Calculations on S substituting for Si (site 2 of 2) in FeSi2 in Cmce (1 in 16) with vdW-DF2 (remark: doubtful: the moment doesn't fit the electron count, so bands are partly filled on this k-mesh) yield a calculated gap between filled and empty levels of 0.000 eV.

Calculations on the (010) surface of Ba4AuAg2 in C2/m (12.0 Å film) with r2SCAN yield a calculated band gap of 0.00 eV.

Calculations on monoclinic SnNb2Hf in #11 with r2SCAN yield a volume of 20.2 Å³/atom.

With PBEsol, we obtain for a (10-10) film of Mg3Y2Au4 (about 8 Å thick (on the ordered crystal's own axes), with Pd for the outermost Au) a calculated band gap of 0.00 eV.

With PBEsol, we obtain for monoclinic Sn2GeSi in #8 a lattice constant a of 22.11 Å, a lattice constant b of 4.269 Å and a lattice constant c of 7.020 Å.

With r2SCAN, we obtain for the (001) surface of NbO2 in P21/c (10.1 Å film) a surface energy of 1.06 J/m2.

With r²SCAN+D3(BJ), we obtain for monoclinic BiSb3S2Se2Te2 in #6 (remark: doubtful: the cell and its end members may not have kept one structure) an energy of mixing from Sb2SSeTe and Bi2SSeTe in the P21/m structure of 9.572 meV/atom.

With PET-OMat-S (machine-learned potential), we obtain for a neutral vacancy on the Pt sublattice (VPt) (next to 4 Ge, 2 Pd, 2 Pt and 2 Si) in monoclinic Pt5Pd3Si2Ge6 in #6 (32-site supercell, all Δμ = 0 relative to the elemental phases) a formation energy of 1.36 eV.

With r2SCAN, we obtain for a neutral Ge-on-Nb antisite (GeNb) (6-fold site) in tetragonal Nb3Ge2 in #127 (supercell of 30 atoms, under germanium-rich conditions) a formation energy of 2.01 eV.

Calculations on substitutional Br on the O site (BrO) (6-fold site) in orthorhombic TiNaCsO3 in #63 (1 out of 24) with r2SCAN yield a net spin moment of the cell of 1 μB and a largest spin moment on one atom of 0.585 μB.

With r2SCAN, we obtain for Cd substituting for In in Zr6PdIn in Pm-3 (1 in 4) a density of states within about 0.4 eV of the Fermi level of 1.041 states/eV per atom.

Calculations on substitutional Pb on the Tl site (PbTl) (site 1 of 2) in rhombohedral HgTl2GeBr6 in #146 (1 out of 6) with DD-RSH-CAM (remark: doubtful) yield a net spin moment of the cell of 0.500 μB and a largest spin moment on one atom of 0.189 μB.

Calculations on tetragonal PtIrLaSi2 in #129 with mBEEF (remark: doubtful: it includes the strain energy of another functional's geometry) yield a formation energy of -1.14 eV/atom.

Calculations on tetragonal ZnRu2O6 in #136 with r2SCAN yield a volume of 10.5 Å³/atom.

With r²SCAN+SOC, we obtain for neutral interstitial H (H_i) in tetragonal NiRu2Sc3 in #123 (supercell of 24 atoms) a density of states within about 0.4 eV of the Fermi level of 0.432 states/eV per atom.

Calculations on substitutional Nb on the Se site (NbSe) in beta-InSe (1 out of 16) with B1WC (remark: doubtful) yield a calculated widest gap near the Fermi level of 0.553 eV and a calculated gap between filled and empty levels of 0.553 eV. Measurements on InSe (P63/mmc) find a band gap of 1.34 eV (as the energy of the lowest free exciton, at 17 K, by optical absorption, on a single crystal).

With LDA, we obtain for substitutional Hg on the Ag site (HgAg) in rhombohedral AgNaC2N2 in #166 (1 out of 4) (remark: doubtful) a net spin moment of the cell of 0.000 μB and a largest spin moment on one atom of 0.000 μB.

With PBEsol, we obtain for NbW6Al in C2/m a volume of 15.7 Å³/atom.

Calculations on the tetragonal SnIr2U2(100) surface in #127 (slab thickness = 7.6 Å) with LDA yield a work function of 3.55 eV.

Calculations on orthorhombic Ta2HfSiGe in #26 with SCAN+rVV10 yield a volume of 16.3 Å³/atom.

With vdW-DF3-opt1, we obtain for 1T-PtS2 in P-3m1 (remark: doubtful: the k-mesh, or the interpolation on it, may be too coarse) a calculated widest gap near the Fermi level of 0.306 eV and a calculated gap between filled and empty levels of 0.306 eV. Experiment gives it a band gap of 0.7 eV (powder, quoted from Hulliger).

Calculations on substitutional Si on the C site (SiC) in cubic AuTi3C in #221 (1 out of 8) with r²SCAN+rVV10 yield a density of states within about 0.4 eV of the Fermi level of 0.696 states/eV per atom.

With B3LYP, we obtain for Sc7CoBr12 in R-3 a calculated widest gap near the Fermi level of 1.898 eV and a calculated gap between filled and empty levels of 1.067 eV.

Calculations on the tetragonal Cd5S2Se3(100) surface in #119 (slab thickness = 8.5 Å) with PBEsol yield an electron affinity of 4.35 eV.

Calculations on tau-AlMn in #123 with BEEF-vdW yield a density of states within about 0.4 eV of the Fermi level of 0.588 states/eV per atom, a spin polarisation near the Fermi level of -40.38 % and a largest spin moment on one atom of 2.440 μB. Experiment gives AlMn (τ, P4/mmm) an ordered moment of 1.94 μB (for Mn).

Calculations on a neutral vacancy on the Rh sublattice (VRh) in orthorhombic RhSi2 in #64 (supercell of 48 atoms) with HSE06 yield a density of states within about 0.4 eV of the Fermi level of 0.247 states/eV per atom.

With r2SCAN, we obtain for the hexagonal CuMgAs(10-10) surface in #186 (slab thickness = 14.2 Å) a surface energy of 1.15 J/m2.

With PET-OMat-S (machine-learned potential), we obtain for substitutional Ru on the Rh site (RuRh) in Heusler SnCuRh2 in #225 (1 out of 16) a substitution energy of 0.96 eV.

With PBEsol, we obtain for the tetragonal Rh2SrSiAs(100) surface in #107 (slab thickness = 4.1 Å) (remark: doubtful) a density of states within about 0.2 eV of the Fermi level of 0.563 states/eV per atom.

Calculations on Au substituting for Mg in Mg2AgInSe4 in I-42m (6.25% Au) with PBEsol+D3 (remark: doubtful: the moment doesn't fit the electron count, so bands are partly filled on this k-mesh) yield a calculated widest gap near the Fermi level of 0.779 eV and a calculated gap between filled and empty levels of 0.000 eV.

Calculations on the tetragonal Nb2TiZr2N5(110) surface in #107 (slab thickness = 6.6 Å) with HSE06 (remark: doubtful: it includes the strain energy of another functional's geometry) yield a surface energy of 1.36 J/m2.

With r²SCAN+SOC, we obtain for the tetragonal Ga2Rh3V(110) surface in #123 (slab thickness = 4.0 Å) a density of states within about 0.2 eV of the Fermi level of 0.941 states/eV per atom.